{"formula": "palladium(II) selenide", "sg": "P6_3/mmc, No. 194", "observed": "PdSe (P42/mbc): volume = 19.50 Å³/atom (153 K, diffraction)", "xc": "DFT-PBEsol", "V/N [Å^3/atom]": 17.9}
{"formula": "ReWS2Se2", "sg": "Pm, No. 6", "xc": "DFT (LDA)", "density of states within about 0.4 eV of the Fermi energy [states/eV per atom]": 0.382}